Computed values

ZnPtSn [F-43m, #216] | DFT-PBEsol | room-temperature resistivity: 8 μΩ·cm
BaScAu2Ga2 [P-3m1, #164] | DFT-PBEsol | electronic density of states near the Fermi level (within about 0.2 eV): 0.554 states/eV per atom | G_VRH: 31.31 GPa | polycrystalline Young's modulus (Hill): 82.04 GPa | elastic stiffness constant C11: 153.7 GPa | elastic stiffness constant C12: 71.35 GPa | elastic stiffness constant C13: 29.18 GPa
Ru5Ir [P-62m, #189] | DFT-PBEsol | lowest Γ-point phonon frequency excluding acoustic modes (imaginary reported as negative): 165.0 cm-1 | basal-plane resistivity due to electron-phonon scattering at 300 K: 8.680 μΩ·cm | phonon resistivity ρ_ph parallel to c at T = 300 K: 6.502 μΩ·cm | λ_ep: 0.431 | electron mean free path (EMFP) at 300 K: 8.014 nm
K2HgSiSSe3 [Cm, #8] | DFT-PBEsol | computed smallest direct gap: 1.119 eV
InGa4N5 [Imm2, #44] | DFT-PBEsol (remark: doubtful) | average ε_∞: 6.686 | direction-averaged lattice contribution to the thermal conductivity at 300 K: 78.53 W m-1 K-1 | average κ_L at 300 K (isotopically pure): 89.15 W m-1 K-1 | long-wavelength refractive index n_∞ averaged over polarisation directions: 2.586; vs expt.: InGa4N5 (alloy, P63mc): thermal conductivity = 4.7 W/(m K) (film, doped, 125 nm, along c, 295 K, time-domain thermoreflectance)
LaPt4Al3 [R-3m, #166], +1.5% (11-20) biaxial strain | DFT-HSE06 (remark: without LO-TO splitting) | maximum zone-center phonon frequency (no LO-TO splitting): 347 cm-1
SrCa3Ge4 [Cm, #8], [100] axis strained by +2%, remaining dimensions unchanged | HSE12s | electronic density of states near the Fermi level (within about 0.2 eV): 0.328 states/eV per atom | E_strain: 2.760 meV/atom | σ (uniaxial, tension positive): 1.713 GPa
HfNb2Mo [P4/mmm] | LAK | electronic density of states near the Fermi level (within about 0.2 eV): 1.139 states/eV per atom | average Fermi velocity: 4.294 10⁵ m/s
Nb6Pt3CuNi2 [C2/m, #12], external pressure of 10 GPa | DFT-r2SCAN | unit-cell parameter a: 9.638 Å | lattice parameter b: 5.423 Å | lattice parameter c: 6.733 Å | D_calc: 12.50 g/cm³ | average nearest-neighbour interatomic distance: 2.703 Å | shortest Ni–neighbor distance in the first coordination shell: 2.698 Å
Nb2Ti2GeSi [P4mm, #99] | MACE-MPA-0 (machine-learned potential) | compression modulus: 153 GPa
BaLaRu2Ge2 [P4mm, #99] | PBEsol+DMFT | computed band gap: 0.0 eV
CuSn2 [Pnnm, #58] | AM05 | electronic density of states near the Fermi level (within about 0.2 eV): 0.377 states/eV per atom
TaRu4Al3 [Pmmm] | DFT-r2SCAN | D_calc: 9.922 g/cm³ | average nearest-neighbour interatomic distance: 2.602 Å | unit-cell parameter a: 3.067 Å | lattice parameter b: 4.283 Å | lattice parameter c: 8.488 Å | average of the 8 shortest interatomic distances from the Ta site: 2.630 Å
V4C2As3P [Pm] | rVV10 | compression modulus: 65 GPa
lithium iodate [Pmn21, #31] | DFT-HSE06 | energy at which optical absorption first reaches 10 per micrometre: 4.766 eV | R(589 nm): 11.26 % | refractive index n (λ = 589 nm): 2.010 | absorption index k at 589 nm: 0.000 | refractive index n (λ = 193 nm): 2.424 | absorption index k at 193 nm: 1.035; vs expt.: LiIO3 (P63): refractive index = 1.86 (single crystal)
Na3EuBi2S6 [C2/m, #12] | DFT-HSE06 | formation energy from the elements: -1.1 eV atom⁻¹
Cs2KRuH6 [Fm-3m, #225] | DFT-HSE06 | average volume per atom: 18 Å³/atom
ZrGeO4 [I41/amd] | optPBE-vdW (remark: without LO-TO splitting) | maximum zone-center phonon frequency (no LO-TO splitting): 855 cm-1; vs expt.: ZrGeO4 (I41/a): highest zone-centre phonon = 802 cm⁻¹ (powder, Raman spectroscopy)
B20 nickel monosilicide | DFT-HSE06 | computed band gap: 0.0 eV; vs expt.: NiSi (Pnma): band gap = 0 eV (metallic, no gap)
CsRbHfCl4Br2 [I-4m2, #119] | DFT-HSE06 | computed band gap: 5.0 eV
TaNi6Sn [P4/mmm], -2% biaxial strain in the (110) plane | DFT-PBEsol | lowest Γ-point phonon frequency excluding acoustic modes (imaginary reported as negative): 123.7 cm-1
AgTl2GaF6 [P-3m1, #164] | DFT-PBEsol | electron band mass: 0.67 m0
elemental silver, -0.75% (110) biaxial strain | DFT (LDA) | average volume per atom: 16 Å³/atom; vs expt.: unstrained Ag (Fm-3m): volume = 17.06 Å³/atom (diffraction)
Hg4S3Te [P3m1, #156] | PET-OMAD-S (machine-learned potential) | formation energy from the elements: -0.1 eV atom⁻¹
Si5C3 [R3m, #160], -1% axial strain in the [0001] direction | Tersoff (force field) | lowest Γ-point phonon frequency excluding acoustic modes (imaginary reported as negative): 132.1 cm-1
LiSrAs [P-6m2, #187] | DFT (LDA) | average volume per atom: 23 Å³/atom; vs expt.: LiSrAs (Pnma): volume = 23.13 Å³/atom (295 K, diffraction)
WGe [P4/nmm, #129] | DFT-HSE06 | lowest Γ-point phonon frequency excluding acoustic modes (imaginary reported as negative): 148.0 cm-1
SiS2 [Pna21], +0.75% biaxial strain in the (001) plane | DFT-r2SCAN | E_strain: 0.563 meV/atom | mean in-plane stress (negative in compression): 0.532 GPa
La4Ti3O12 [R-3, #148], +0.75% (0001) biaxial strain | DFT-HSE06 | computed smallest direct gap: 4.507 eV; vs expt.: La4Ti3O12 (R-3): optical gap = 3.9 eV (at an unstated temperature, from a diffuse-reflectance Tauc plot, on a powder)
yttrium niobate [F-43m, #216] | SevenNet-0 (machine-learned potential) | formation energy from the elements: -2.9 eV atom⁻¹
calcium polonide [Fm-3m, #225] | PBEsol+SOC | average volume per atom: 34 Å³/atom
KNaHgTe2 [I-4m2, #119] | evGW0@r²SCAN | computed smallest direct gap: 1.005 eV